Calculated properties

Task: estimate the EAM (force field) result for CuAg3 in P-6m2, No. 187.
Answer: bulk elastic modulus 109 GPa

Q: What does SevenNet-l3i5 (machine-learned potential) give for Li2SrO2 in P-3m1, No. 164?
A: The elastic constant C44 is 53.69 GPa, the Poisson's ratio (Hill) is 0.228, the polycrystalline longitudinal elastic wave velocity vl is 6.136 km/s, the polycrystalline transverse sound velocity is 3.644 km/s and the elastic Debye temperature θD is 519.4 K.

Task: estimate the SevenNet-l3i5 (machine-learned potential) result for Tl3IBr2 in Immm.
Answer: lowest optical phonon frequency at Γ (imaginary shown as negative) 19.15 cm-1

Q: What does MACE-MPA-0 (machine-learned potential) give for Ta6NiPt in Pm-3, No. 200?
A: The polycrystalline transverse sound velocity is 2.397 km/s and the elastic Debye temperature θD is 312.9 K.

Q: What does TM give for LiIn2SbTe2 in I-4m2, No. 119 (+0.75% biaxial strain in the (110) plane)?
A: The strain energy is 0.140 meV atom⁻¹ and the mean in-plane stress σ∥ (positive = tensile) is 0.250 GPa.

Task: estimate the r2SCAN result for KPtO6I in P312 (+1.5% biaxial strain in the (11-20) plane).
Answer: cell volume per atom 15.9 Å^3/atom

Q: What does PBEsol+D3(BJ) give for 2H-SiC?
A: The computed bandgap energy is 2.12 eV.
Experiment gives it a band gap of 3.33 eV (2H, indirect, exciton gap).

Q: What does r2SCAN give for MgHfIrAl in F-43m, No. 216 (on the lattice of MgHfIrGa)?
A: The D(E) averaged from about 0.2 eV below to about 0.2 eV above EF is 0.179 states/eV per atom and the average electron speed at the Fermi level is 3.129 10⁵ m/s.

Q: What does r2SCAN give for ZnMg3SeTe3 in Pmm2, No. 25?
A: The mass density is 4.073 g/cm3, the average nearest-neighbor distance is 2.641 Å, the a-axis lattice constant is 4.404 Å, the b lattice parameter is 8.943 Å, the c-axis length is 6.212 Å and the mean distance d_avg of the 4 nearest atoms from the Zn site is 2.605 Å.

Task: estimate the LDA result for MgHfCoGa in F-43m, No. 216.
Answer: cell volume per atom 15.0 Å^3/atom

Q: What does PET-OMAD-S (machine-learned potential) give for antiperovskite Sr3PbO in Pm-3m (-2% biaxial strain in the (110) plane)?
A: The cell volume per atom is 25.9 Å^3/atom.
In experiments on unstrained Sr3PbO (Pm-3m), the volume is 27.32 Å³/atom (diffraction).

Q: What does r2SCAN give for Cd2SrWO6 in C2/m, No. 12 (remark: doubtful: two programs disagree under PBEsol)?
A: The lowest optical phonon frequency at Γ (imaginary shown as negative) is 33.90 cm-1.